Calculated properties

Q: What does B3LYP give for monoclinic Ti2Nd2O7 (P2_1)?
A: The lattice constant a is 7.678 angstrom, the b is 5.544 angstrom, the lattice parameter c is 13.333 angstrom and the angle between the a and c axes is 98.38 deg.
As measured, it has a = 7.675, b = 5.466, c = 13.005 Å (monoclinic layered perovskite, ceramic, X-ray diffraction, on the paper's own axes).

Q: What does r2SCAN+rVV10 give for NaIn(TeO3)2 (Pbca)?
A: The lattice constant a is 8.202 angstrom, the b is 13.553 angstrom and the lattice parameter c is 10.645 angstrom.
In experiments on NaIn(TeO3)2 (Pbca), a = 8.265, b = 13.568, c = 10.673 Å (298 K, diffraction, on the paper's own axes).

Task: estimate the PBE+D3 result for HgCs2Cl4 (Pnma).
Answer: lattice constant a 9.943 angstrom, b 7.560 angstrom and lattice parameter c 13.448 angstrom
As measured, it has a = 9.773, b = 7.528, c = 13.373 Å (diffraction, on the paper's own axes).

Q: What does rev-vdW-DF2 give for WNiBa2O6 (Fm-3m)?
A: The lattice constant a is 8.067 angstrom.
In experiments on WNiBa2O6 (Fm-3m), a = 8.075 Å (polycrystal, powder X-ray diffraction).

Task: estimate the RPBE result for tetragonal scheelite VBiO4.
Answer: lattice constant a 5.209 angstrom and lattice parameter c 11.945 angstrom
When it is measured, a = 5.147, c = 11.722 Å (tetragonal scheelite type).

Q: What does optB88-vdW give for IrEuGe3 (I4mm)?
A: The lattice constant a is 4.469 angstrom and the lattice parameter c is 10.093 angstrom.
In experiments on it, a = 4.43, c = 10.041 Å (tetragonal BaNiSn3-type, powder XRD).

Q: What does optB88-vdW give for ZnNa2Ge2Se6 (I4/mcm)?
A: The lattice constant a is 7.808 angstrom and the lattice parameter c is 18.975 angstrom.
Experiment gives it a = 7.757, c = 18.734 Å (293 K, diffraction).

Q: What does r2SCAN-L give for altaite (PbTe)?
A: The lattice constant a is 6.556 angstrom.
Measurements on PbTe (Fm-3m) find a = 6.454 Å (fcc, 298 K).